Calculated properties

Sr2MnS4 (I4/mmm) was studied in DFT (PBEsol), where its total magnetic moment per atom equals 0.45 Bohr magnetons per atom.
Within DFT (PBE), Ga2NP (R3m) (-1.6% [0001] uniaxial strain) is found to have a density of states within about 0.2 eV of the Fermi energy of 0.062 states/eV per atom.
Within CHGNet 0.3.0 (machine-learned potential), α′-Ag3In (Pm-3m) (at a pressure of 5 GPa) is found to have an average volume per atom of 18.0 Å^3/atom. Experimentally, Ag3In (Pm-3m) at ambient pressure has a volume of 17.79 Å³/atom (diffraction).
ordered Sn0.25Si0.75 (P3m1) (+0.8% [11-20] uniaxial strain) was studied in PBE0 (remark: doubtful: it includes the strain energy of another functional's geometry), where its energy difference ΔE with respect to the unstrained lattice equals -0.657 meV per atom.
Within PBE+U, NaSbCrO4 (P4322) is found to have an average volume per atom of 12.8 Å^3/atom.
TaTi3C4 (P-43m) was studied in DFT (LDA), where its average volume per atom equals 12.8 Å^3/atom.
Ba2BiTaSe6 (Fm-3m) was studied in MACE-MPA-0 (machine-learned potential), where its average volume per atom equals 31.6 Å^3/atom.
Co5Ag6Ir (P3m1) was studied in PET-OMat-S (machine-learned potential), where its heat of formation equals 0.31 eV/atom.
Within rev-vdW-DF2, MgCuSn2H6 (Amm2) is found to have a lattice parameter along the a axis of 6.026 Å, a unit cell dimension b of 3.292 Å, a c lattice constant of 13.77 Å, a density of 4.027 g/cm³ and a mean distance to the closest neighbouring atom of 1.610 Å.
Cu2ZnSnS4 (I-4) was studied in PBE+D3(BJ), where its average volume per atom equals 19.8 Å^3/atom. Measurements on it find a volume of 20.02 Å³/atom (293 K, diffraction).
Within SevenNet-l3i5 (machine-learned potential), ZrCrN2 (P4/mmm) (remark: without LO-TO splitting) is found to have a highest-frequency Γ mode without LO–TO splitting of 461 1/cm.
Hf5ZrN6 (P-6m2) (-3% biaxial strain in the (0001) plane) was studied in DFT (PBEsol), where its density of states within about 0.4 eV of the Fermi energy equals 0.278 states/eV per atom, its energy difference ΔE with respect to the unstrained lattice equals 45.03 meV per atom and its average in-plane stress (tensile positive) equals -20.73 GPa.